Within SevenNet-0 (machine-learned potential), Ir6PbGe5 in R32 is found to have a mean atomic volume of 16.7 Å³/atom.
TiAl3-type Pd3In in I4/mmm, tetragonal (at 5 GPa) was studied in r²SCAN, where its mean atomic volume equals 15.5 Å³/atom.
trigonal Sn3S2Se4 in P3m1, trigonal was studied in rVV10, where its mean atomic volume equals 25.9 Å³/atom.
Within PET-MAD-S 1.6 (machine-learned potential), ZnAl2O4 spinel in Fd-3m, cubic (-1% biaxial strain in the (110) plane) is found to have a mean atomic volume of 9.3 Å³/atom. As measured, unstrained ZnAl2O4 (Fd-3m) has a volume of 9.44 Å³/atom (diffraction).
Within r²SCAN, tetragonal BeCdO2 in I-42d, tetragonal (at 1.5 GPa) is found to have a mean atomic volume of 10.3 Å³/atom.
Within r²SCAN, TaNbRuCu in P2/m is found to have a mean atomic volume of 15.3 Å³/atom.
Within r2SCAN+SOC, tetragonal BaSr2Ca2Mg in I-4m2, tetragonal is found to have a mean atomic volume of 47.1 Å³/atom.
Within PBEsol, Ba2MgCd3Ge4 in C222 is found to have a mean atomic volume of 24.1 Å³/atom.
hexagonal YNbN2 in P63/mmc, hexagonal (+3% biaxial strain in the (0001) plane) was studied in HISS, where its mean atomic volume equals 12.5 Å³/atom.
Within PET-OMAD-S (machine-learned potential), tetragonal MgBePb2P4 in I-4, tetragonal is found to have a mean atomic volume of 23.2 Å³/atom.
Within Tersoff (force field), tetragonal Ge3Si in P-4m2, tetragonal is found to have a mean atomic volume of 21.9 Å³/atom.
Hf3Se4Te2 in P-3m1 was studied in rVV10, where its mean atomic volume equals 27.6 Å³/atom.